SrZrAl2Ge2 (space group #44) was studied in PET-OMAD-S (machine-learned potential), where its enthalpy of formation equals -0.37 eV per atom.

antifluorite Mg2Pb(110) surface (19.6 Å thin film) was studied in LDA (VWN) (remark: doubtful: it includes the strain energy of another functional's geometry), where its surface energy σ equals 0.62 J/m2.

Within DFT (PBE), Ti2TaNbSi2Ge2 (space group Pmm2) is found to have a cell volume per atom of 16.0 Å³/atom.

Within DFT (PBE), anatase HfO2 (space group I41/amd) is found to have a cell volume per atom of 13.9 Å³/atom. Experimentally, HfO2 (P21/c) has a volume of 11.53 Å³/atom (diffraction).

Within SevenNet-l3i5 (machine-learned potential), RuIr(110) surface (space group #123) (5.7 Å thin film) is found to have a surface energy σ of 2.71 J/m2.

ZrTiO4(001) surface (space group #13) (10.2 Å thin film) was studied in DFT (PBEsol), where its surface energy σ equals 1.10 J/m2.

Within MACE-MPA-0 (machine-learned potential), MoRuNi (space group #12) is found to have a Voigt–Reuss–Hill shear modulus of 63.87 GPa, an aggregate Young's modulus Y (VRH) of 175.2 GPa, a Voigt-Reuss-Hill Poisson ratio ν_VRH of 0.371, a polycrystalline longitudinal sound velocity of 5.449 km s⁻¹, a polycrystalline transverse sound velocity of 2.467 km s⁻¹ and a Θ_D (elastic) of 347.9 K.

Within HSE06@PBE, Al5P4As(100) surface (space group #82) (17.4 Å thin film) is found to have a calculated minimum direct band gap of 1.695 eV.

Within HSE06@PBE, Na3As-type Li3P(11-20) surface (8.5 Å thin film) is found to have a calculated minimum direct band gap of 1.585 eV.

Within DFT (PBE), a neutral Ge-site vacancy (V_Ge) in Mg2GeSiO6 (space group #146) (40-site supercell) is found to have a net spin magnetic moment per cell of 3.999 Bohr magnetons and a maximum atom-resolved spin moment of 0.470 Bohr magnetons.

Within DFT (PBE), Fe3Ni4(001) surface (space group #12) (11.6 Å thin film) is found to have a magnetization M of 1.53 μB/atom.

Within PBE+D3(BJ), a two-dimensional crystal of Sn5GeSi6P12 (remark: doubtful) is found to have a CBM depth below vacuum of 4.23 eV.